Task: estimate the PET-OMat-S (machine-learned potential) result for Pd7Cu [Fm-3m, cubic].
Answer: volume 14.9 Å³/atom

Task: estimate the DFT (PBEsol) result for BaMg3C4N8 [R-3m, rhombohedral].
Answer: static permittivity 11.8

Task: estimate the r2SCAN meta-GGA result for Ca2ZrMnO6 [Fm-3m, cubic] (remark: not the ground state).
Answer: lowest optical phonon at the zone centre (negative if imaginary) -209.3 cm⁻¹

Task: estimate the AM05 result for LiCd2AlO4 [I-42m, tetragonal] (remark: doubtful).
Answer: hole mass (harmonic mean over directions) 3.190 m_e

Task: estimate the HSE06 hybrid DFT result for YScAl2N4 [C2/m] (+1.5% biaxial strain in the (001) plane).
Answer: theoretical smallest direct gap 2.769 eV

Q: What does rVV10 give for TiPt2S2Se4 [P3m1, trigonal] (-1.5% equibiaxial strain in (0001))?
A: The density of states within about 0.2 eV of the Fermi level is 0.261 states/eV per atom, the energy relative to the unstrained cell is 4.479 meV/atom and the mean in-plane stress, positive in tension is -2.247 GPa.

Q: What does HSE06 hybrid DFT give for VNi [P2_1/m, monoclinic] (uniaxial strain ε = +1.6% along [010])?
A: The lowest optical phonon at the zone centre (negative if imaginary) is 111.8 cm⁻¹.

Q: What does DFT (PBEsol) give for Ba3Be3As2PH3 [R3, rhombohedral]?
A: The hole mass (harmonic mean over directions) is 4.714 m_e, the shear modulus (Hill average) is 46.04 GPa, the Young's modulus (Hill average) is 110.1 GPa, the highest zone-centre vibration of the computed cell is 1477 cm⁻¹, the energy of mixing from BaBePH and BaBeAsH in the P3m1 structure is -0.087 meV/atom and the Poisson's ratio (Hill average) is 0.196.

Q: What does HSE06 hybrid DFT give for ScIn3GaN5 [R3m, rhombohedral] ((0001)-plane biaxial strain: -2.25%, cell clamped out of plane)?
A: The mean distance to the nearest neighbour is 2.044 Å, the shortest distance from In to its first shell of neighbours is 2.099 Å and the longest distance from In to its first shell of neighbours is 2.148 Å.

Q: What does DD-RSH-CAM+SOC give for FrRb2I2Br [Cm, monoclinic]?
A: The theoretical band gap is 6.10 eV.

Q: What does r2SCAN+rVV10 give for Li2HfBr6 [P-31m, trigonal]?
A: The volume is 26.3 Å³/atom.

Q: What does HSE06 hybrid DFT give for NiSiS3 [C2/m, monoclinic] (remark: doubtful: it includes the strain energy of another functional's geometry)?
A: The energy of formation is -0.70 eV/atom.

Task: estimate the rev-vdW-DF2 result for ZrSnTe4 [P2/m, monoclinic].
Answer: theoretical band gap 0.00 eV

Q: What does WC give for CuIn [P6_3/mmc, hexagonal]?
A: The theoretical band gap is 0.00 eV.

Q: What does PET-OMat-S (machine-learned potential) give for chalcopyrite CuGaSe2 (+0.5% equibiaxial strain in (100))?
A: The energy relative to the unstrained cell is 0.247 meV/atom and the mean in-plane stress, positive in tension is 0.357 GPa.

Q: What does optB88-vdW give for InGa5P5Sb [P3m1, trigonal]?
A: The volume is 23.6 Å³/atom.

Q: What does BLYP give for MgZn4S2Se3 [R3m, rhombohedral]?
A: The theoretical band gap is 1.25 eV.

Q: What does PET-OMAD-S (machine-learned potential) give for SiC [I2_12_12_1, orthorhombic] (remark: without LO-TO splitting)?
A: The top optical phonon is 943 cm-1.
When SiC (3-layer polytype, F-43m) is measured, the highest zone-centre phonon is 795 cm⁻¹ (Raman).

Q: What does r2SCAN meta-GGA give for CaMg2CdO4 [Cmmm, orthorhombic]?
A: The volume is 11.7 Å³/atom.

Task: estimate the r2SCAN meta-GGA result for ordered Mg0.75Cd0.25Te [P-43m, cubic] (at 2 gigapascals).
Answer: lattice constant a 6.383 Å, density 4.442 g/cm³, mean distance to the nearest neighbour 2.758 Å, shortest distance from Te to its first shell of neighbours 2.751 Å, longest distance from Te to its first shell of neighbours 2.804 Å and change in volume -4.583 %

Q: What does DFT (PBEsol) give for Ti2Pt2NiCuAl2 [P-4m2, tetragonal]?
A: The volume is 13.9 Å³/atom.

Q: What does DFT-LDA give for Hg3SSe2 [P3m1, trigonal]?
A: The volume is 26.9 Å³/atom.

Q: What does PBEsol+DMFT give for Rb2VCl3F [Immm, orthorhombic] (remark: not the ground state)?
A: The largest lasting moment of a d shell in the paramagnet is 2.968 μB and the largest instantaneous moment of a d shell is 3.020 μB.

Q: What does r2SCAN+D4 give for CsBrF6 [R-3m, rhombohedral] (+2.25% equibiaxial strain in (11-20))?
A: The theoretical smallest direct gap is 4.216 eV.

Task: estimate the TASK result for BaLu2O4 [Cmcm, orthorhombic].
Answer: theoretical band gap 4.29 eV

Q: What does PET-OMAD-S (machine-learned potential) give for SnSi3 [R3m]?
A: The volume is 23.3 Å³/atom.

Q: What does DFT-LDA give for ordered ZnTe0.5Se0.5 [P-4m2, tetragonal]?
A: The theoretical band gap is 0.92 eV.
When ZnTe0.5Se0.5 (alloy, F-43m) is measured, the band gap is 2.3 eV.

Task: estimate the vdW-DF-C09 result for Ca2La2Ru [P4/mmm].
Answer: density of states within about 0.2 eV of the Fermi level 0.919 states/eV per atom

Task: estimate the rVV10 result for CB4Cl6O [R3m, rhombohedral] (at 3 gigapascals) (remark: without LO-TO splitting).
Answer: top optical phonon 2127 cm-1

Q: What does r2SCAN meta-GGA give for RbKAuAs [P2_1/m, monoclinic] ((010)-plane biaxial strain: -2.25%, cell clamped out of plane) (remark: without LO-TO splitting)?
A: The top optical phonon is 216 cm-1.

Task: estimate the DFT (PBEsol) result for CsNaZn2P2 [P-3m1, trigonal].
Answer: hole mass (harmonic mean over directions) 0.198 m_e, shear modulus (Hill average) 28.29 GPa, Young's modulus (Hill average) 69.19 GPa, elastic constant C11 124.4 GPa and elastic constant C12 35.90 GPa

Task: estimate the DFT (PBEsol) result for Li4CuBr5 [R3m, rhombohedral].
Answer: mean electron mass 0.33 m_e